Calculated properties

Task: estimate the revPBE result for CoPtGe2 (P21).
Answer: calculated band gap 0.00 eV

Q: What does MACE-MPA-0 (machine-learned potential) give for Co3Fe2Pt2 (I4/mmm)?
A: The elastic constant C44 is 114.5 GPa, the Poisson's ratio (Hill average) is 0.308, the longitudinal speed of sound in a polycrystal is 4.971 km/s, the transverse speed of sound in a polycrystal is 2.619 km/s and the elastic Debye temperature is 372.4 K.

Q: What does DFT (PBEsol) give for AuMn2Zn (P4/mmm) (under +1.12% shear between [001] and [110])?
A: The net moment is 0.00 μB per atom.

Task: estimate the DFT-LDA result for h-magnesia (P63/mmc) (pressurized to 8 GPa).
Answer: calculated smallest direct gap 3.739 eV
In the lab, MgO (Fm-3m) at ambient pressure shows a band gap of 7.83 eV.

Task: estimate the DFT (PBEsol) result for FeGeSc (P-62m) (+1% isotropic strain within the (10-10) plane).
Answer: net moment 0.60 μB per atom

Task: estimate the revPBE result for CdPbSSe (R3m).
Answer: hole mass (harmonic mean over directions) 0.528 m_e

Q: What does DFT (PBEsol) give for InGa2As3 (P3m1) (+0.8% biaxial strain in the (10-10) plane)?
A: The lowest optical phonon at the zone centre (negative if imaginary) is 42.83 cm⁻¹.

Q: What does revPBE give for AlGaO3 (R32)?
A: The calculated band gap is 3.51 eV.
Measurements on AlGaO3 (alloy, R-3c) find a band gap of 6.45 eV (film, XPS energy-loss onset).

Task: estimate the DFT (PBE) result for brookite (titania) (under +5.4% shear between [010] and [001]).
Answer: energy relative to the unstrained cell 6.916 meV/atom and shear stress 3.700 GPa

Q: What does PBE+D3 give for Ge2N4Si (R3m) (+0.75% isotropic strain within the (0001) plane)?
A: The calculated band gap is 1.86 eV.

Q: What does PBE+D3 give for BaGaLiP2 (I-4m2) (uniaxial strain ∥ [001]: +2%)?
A: The calculated smallest direct gap is 0.724 eV.

Task: estimate the DFT (PBE) result for CuInSe2 (R3m) (-2.25% biaxial strain in the (10-10) plane).
Answer: volume 24.8 Å³ per atom
Experiment gives unstrained CuInSe2 (I-42d) a volume of 24.24 Å³/atom (diffraction).

Task: estimate the MACE-MPA-0 (machine-learned potential) result for O4TiV (P21/m) (-4.5% (100) biaxial strain, out-of-plane dimension fixed).
Answer: energy relative to the unstrained cell 33.35 meV/atom and mean in-plane stress, positive in tension -6.463 GPa

Q: What does r2SCAN+rVV10 give for MoTi (Pm-3m) (remark: doubtful: it includes the strain energy of another functional's geometry)?
A: The energy of formation is -0.01 eV per atom.

Task: estimate the TPSS result for Al3N4Sc (P3m1) (pressurized to 4 GPa).
Answer: mean electron mass 0.94 electron masses

Task: estimate the DFT (PBE) result for Ag2AsNa4Sb (Amm2).
Answer: lattice constant a 5.750 Å, lattice constant b 9.130 Å, lattice constant c 7.662 Å, density 4.164 g/cm³ and mean distance to the nearest neighbour 2.867 Å